Simulation summary

compound  symmetry  case  method  remark  result  experimental value
HgZn$_{4}$S$_{5}$  I$\bar{4}$, no. 82  neutral Zn interstitial, 40-atom host supercell  DD-r²SCANH  doubtful  calculated widest DOS gap near the Fermi level E$_{F}$ 1.760 eV  -
rhombohedral perovskite LaGaO$_{3}$  -  substitutional Eu impurity at the La site, x_Eu = 12.5%  DD-PBE0  -  calculated widest DOS gap near the Fermi level E$_{F}$ 3.452 eV; calculated energy gap between occupied and unoccupied states 2.273 eV; total magnetization of the cell 6 μ_B; maximum local spin moment 5.927 μ_B  undoped LaGaO3 (orthorhombic perovskite, Pnma): band gap 4.4 eV
SrSnO3  Imma  -  DD-RSH-CAM  -  calculated widest DOS gap near the Fermi level E$_{F}$ 4.586 eV; calculated energy gap between occupied and unoccupied states 4.586 eV  SrSnO3 (orthorhombic perovskite, Pnma): band gap 4.27 eV (indirect)
Sc$_{5}$In$_{3}$N$_{8}$  R3m, no. 160  -  DD-r²SCANH  -  calculated widest DOS gap near the Fermi level E$_{F}$ 1.894 eV; calculated energy gap between occupied and unoccupied states 1.894 eV  -
Mg3V2O8  Cmce  Cu substituting for V, 1 in 4  CAM-B3LYP  -  calculated widest DOS gap near the Fermi level E$_{F}$ 5.509 eV; calculated energy gap between occupied and unoccupied states 5.509 eV; total magnetization of the cell 4 μ_B; maximum local spin moment 0.966 μ_B  undoped Mg3V2O8 (Cmce): optical gap 3.85 eV (fundamental absorption boundary, optical absorption)
B1 AgCl  -  -  TASK  -  calculated widest DOS gap near the Fermi level E$_{F}$ 2.376 eV; calculated energy gap between occupied and unoccupied states 2.376 eV  band gap 3.25 eV
CaO  -  substitutional Ru impurity at the Ca site, 1 in every 16 substituted  HISS  -  calculated widest DOS gap near the Fermi level E$_{F}$ 4.799 eV; calculated energy gap between occupied and unoccupied states 4.799 eV  undoped CaO (Fm-3m): band gap 7.03 eV
KPbP  P63mc  C substituting for P, 12.5% C  DFT-PBEsol  -  calculated widest DOS gap near the Fermi level E$_{F}$ 0.427 eV; calculated energy gap between occupied and unoccupied states 0.000 eV  -
NaLa$_{2}$FeO$_{6}$  R$\bar{3}$, no. 148  -  DFT-HSE06  -  calculated widest DOS gap near the Fermi level E$_{F}$ 2.730 eV; calculated energy gap between occupied and unoccupied states 2.730 eV; maximum local spin moment 2.769 μ_B  -
LaY$_{3}$O$_{6}$  R3, no. 146  substitutional Lu impurity at the La site, 1 in every 4 substituted  RS-DDH  -  calculated widest DOS gap near the Fermi level E$_{F}$ 6.460 eV; calculated energy gap between occupied and unoccupied states 6.460 eV  -
KAgRuCl$_{6}$  P312, no. 149  neutral He interstitial, 27-atom host supercell  r²SCAN+rVV10  -  calculated widest DOS gap near the Fermi level E$_{F}$ 1.224 eV; calculated energy gap between occupied and unoccupied states 0.000 eV  -
GaAl6P4As3  Imm2  -  DFT-HSE06  -  calculated widest DOS gap near the Fermi level E$_{F}$ 1.829 eV; calculated energy gap between occupied and unoccupied states 1.829 eV  -
Y$_{6}$ScAlN$_{8}$  R$\bar{3}$m, no. 166  neutral antisite Sc on the Y sublattice (site 3 of 3), 48-atom host supercell  DD-RSH-CAM  -  calculated widest DOS gap near the Fermi level E$_{F}$ 1.272 eV; calculated energy gap between occupied and unoccupied states 1.272 eV  -
double perovskite MgLa$_{2}$TiO$_{6}$  -  substitutional Ce impurity at the La site, 1 in every 8 substituted  DFT-HSE06  doubtful  calculated widest DOS gap near the Fermi level E$_{F}$ 2.596 eV  -
Hf3ZrS6Se2  P3m1  -  HSE06+D3(BJ)  -  calculated widest DOS gap near the Fermi level E$_{F}$ 1.211 eV; calculated energy gap between occupied and unoccupied states 1.211 eV  -
CuSeO4  C2/c  Te substituting for Se, 1 in 6  DD-r²SCANH  -  calculated widest DOS gap near the Fermi level E$_{F}$ 5.263 eV; calculated energy gap between occupied and unoccupied states 5.263 eV; total magnetization of the cell 6 μ_B; maximum local spin moment 0.806 μ_B  -
pseudolyonsite (Cu$_{3}$V$_{2}$O$_{8}$)  -  substitutional Si impurity at the vanadium site, 1 in every 4 substituted  SOGGA11  not the ground state; doubtful: the moment doesn't fit the electron count, so bands are partly filled on this k-mesh  calculated widest DOS gap near the Fermi level E$_{F}$ 1.202 eV; calculated energy gap between occupied and unoccupied states 0.000 eV  undoped Cu3V2O8 (P-1): band gap 2.18 eV (powder, diffuse reflectance)
PbB$_{2}$ZrO$_{6}$  R$\bar{3}$, no. 148  neutral B vacancy, 30-atom host supercell  DFT-PBEsol  -  calculated widest DOS gap near the Fermi level E$_{F}$ 3.136 eV; calculated energy gap between occupied and unoccupied states 0.000 eV  -
ZnMoO4  P2/c  Mn substituting for Mo, 1 in 4  r²SCAN+rVV10  doubtful  calculated widest DOS gap near the Fermi level E$_{F}$ 0.579 eV  ZnMoO4 (P2/c): optical gap 3.17 eV (at an unstated temperature, by optical absorption, on a powder of microcrystals)
YSc$_{6}$InN$_{8}$  C2/m, no. 12  substitutional O impurity at the N site (next to 4 Sc and 2 Y), 1 in every 16 substituted  OFR2  -  calculated widest DOS gap near the Fermi level E$_{F}$ 0.724 eV; calculated energy gap between occupied and unoccupied states 0.000 eV  -
orthorhombic BaSi$_{2}$  Pnma, no. 62  substitutional Mn impurity at the Si site (site 2 of 3), 1 in every 16 substituted  HISS  -  calculated widest DOS gap near the Fermi level E$_{F}$ 0.680 eV; calculated energy gap between occupied and unoccupied states 0.680 eV; total magnetization of the cell 5 μ_B; maximum local spin moment 4.487 μ_B  undoped BaSi2 (orthorhombic BaSi2 type, Pnma): band gap 1.3 eV (300 K, indirect)
K$_{3}$Ta$_{2}$NbO$_{9}$  Cmmm, no. 65  neutral O vacancy (site 2 of 4), 30-atom host supercell  DFT-HSE06  doubtful: the run may have ended in a false, metastable or unconverged electronic or spin state  calculated widest DOS gap near the Fermi level E$_{F}$ 3.037 eV; calculated energy gap between occupied and unoccupied states 0.000 eV; total magnetization of the cell 0.250 μ_B; maximum local spin moment 0.038 μ_B  -
orthorhombic LaInO$_{3}$  -  substitutional Re impurity at the In site, x_Re = 25%  DD-RSH-CAM  doubtful  calculated widest DOS gap near the Fermi level E$_{F}$ 2.253 eV  -
W$_{2}$Mo$_{3}$S$_{2}$Se$_{8}$  -  nanosheet  DFT-HSE06  -  calculated widest DOS gap near the Fermi level E$_{F}$ 2.081 eV; calculated energy gap between occupied and unoccupied states 2.081 eV  -